DFT results

Crystal	Space group	Case	Theory	Remark	Result	experimental value
ZrSn3S7Se	Pm	neutral S vacancy (site 3 of 7), 36-atom cell	HSE06+D3(BJ)	-	calculated width of the largest electronic gap close to EF 1.122 eV; calculated HOMO-LUMO energy gap ΔEHL 1.122 eV	-
Sc2In3GaN6	#6	-	DFT (LDA)	-	calculated width of the largest electronic gap close to EF 0.240 eV; calculated HOMO-LUMO energy gap ΔEHL 0.240 eV	-
Zn3Al2Te6	R3	-	DD-RSH-CAM	-	calculated width of the largest electronic gap close to EF 2.518 eV; calculated HOMO-LUMO energy gap ΔEHL 2.518 eV	-
RbBrCl2	#194	Se_Br defect, site fraction 1/8	DD-RSH-CAM	doubtful	calculated width of the largest electronic gap close to EF 4.012 eV	-
ordered In0.25Ga0.75Se	#25	V_Se[0] defect (site 1 of 4), supercell size: 32 atoms	HSE06+D3(BJ)	-	calculated width of the largest electronic gap close to EF 1.034 eV; calculated HOMO-LUMO energy gap ΔEHL 1.034 eV	-
CuSiO3 (copper metasilicate)	#51	-	r2SCANh	not the ground state; doubtful	calculated width of the largest electronic gap close to EF 2.905 eV	CuSiO3 (dehydrated dioptase, R-3): band gap 3.52 eV (powder, 300 K, UV-VIS reflectance)
akimotoite (magnesium metasilicate)	#148	Br_O defect, 16.7% Br substitution	DFT-PBEsol	doubtful	calculated width of the largest electronic gap close to EF 1.592 eV	undoped MgSiO3 (enstatite, Pbca): band gap 8.8 eV (300 K, normal-incidence specular reflectance)
ordered InTe0.25Se0.375S0.375	-	In_Se[0] defect (site 2 of 3) in a sheet, supercell size: 32 atoms	DFT-PBEsol	-	calculated width of the largest electronic gap close to EF 0.337 eV; calculated HOMO-LUMO energy gap ΔEHL 0.000 eV	-
TiPdGe	#216	Ge_Ti[0] defect, supercell size: 24 atoms	SCAN+rVV10	-	calculated width of the largest electronic gap close to EF 0.420 eV; calculated HOMO-LUMO energy gap ΔEHL 0.000 eV	-
tetragonal silver indium selenide	-	-	DFT-HSE06	-	calculated width of the largest electronic gap close to EF 1.018 eV; calculated HOMO-LUMO energy gap ΔEHL 1.018 eV	band gap 1.24 eV (chalcopyrite)
Cu4In3AlSe8	P1	Hg substituting for In (site 1 of 3), 1 in 6	DFT-r2SCAN	-	calculated width of the largest electronic gap close to EF 0.337 eV; calculated HOMO-LUMO energy gap ΔEHL 0.000 eV	CuIn0.75Al0.25Se2 (alloy, I-42d): band gap 1.2 eV (film, optical transmission)
SrBi2O4	#12	As_O defect (site 3 of 4), site fraction 1/16	DD-r2SCANH	doubtful	calculated width of the largest electronic gap close to EF 1.741 eV	-